With CHGNet 0.3.0 (machine-learned potential), we obtain for rhombohedral BaTiO3 [R3m] an atomic volume of 14 Å³/atom. As measured, it has a volume of 12.84 Å³/atom (diffraction). With DFT (PBE), we obtain for hexagonal La2O3 an atomic volume of 17 Å³/atom. In experiments on La2O3 (Ia-3), the volume is 18.62 Å³/atom (diffraction). With DFT (PBE), we obtain for LiNiO2 [P4/mmm, #123] (+0.75% biaxial strain in the (110) plane) an atomic volume of 8 Å³/atom. Calculations on Ba3ZrTi2O9 [P4/mmm, #123] (+0.5% biaxial strain in the (001) plane) with PET-MAD-S 1.6 (machine-learned potential) yield an atomic volume of 14 Å³/atom. With DFT (PBE), we obtain for La2Ag3Au3Al4 [Amm2] an atomic volume of 20 Å³/atom. With rev-vdW-DF2, we obtain for AlBSb2 [Pmma, #51] an atomic volume of 26 Å³/atom. With DFT-LDA, we obtain for CaMgMn2Bi4 [Pmm2, #25] an atomic volume of 25 Å³/atom. Calculations on fcc Ti (-0.8% uniaxial strain along [110]) with GFN1-xTB (tight binding) yield an atomic volume of 18 Å³/atom. In the lab, unstrained Ti (P63/mmc) shows a volume of 17.64 Å³/atom (diffraction). With DFT (PBE), we obtain for Ru4GeSi3 [R3] (+4.5% biaxial strain in the (11-20) plane) an atomic volume of 14 Å³/atom. With rev-vdW-DF2, we obtain for B6N5Sb [P-62m, #189] an atomic volume of 11 Å³/atom. With DFT (PBE), we obtain for GaZrTaO6 [P42nm, #102] (at 7.5 GPa) an atomic volume of 11 Å³/atom. With MACE-MPA-0 (machine-learned potential), we obtain for CdZnSn2O6 [R3] an atomic volume of 13 Å³/atom. With PW91, we obtain for ordered Ge0.75Si0.25 [P3m1, #156] (-4.5% biaxial strain in the (0001) plane) an atomic volume of 21 Å³/atom. Calculations on TaNbC [P3m1] (+1.5% biaxial strain in the (11-20) plane) with DFT (PBE) yield an atomic volume of 14 Å³/atom. With DFT (PBE), we obtain for beta-AlGaO3 an atomic volume of 10 Å³/atom. With vdW-DF, we obtain for ThCr2Si2-type BaPd2As2 [I4/mmm] an atomic volume of 23 Å³/atom.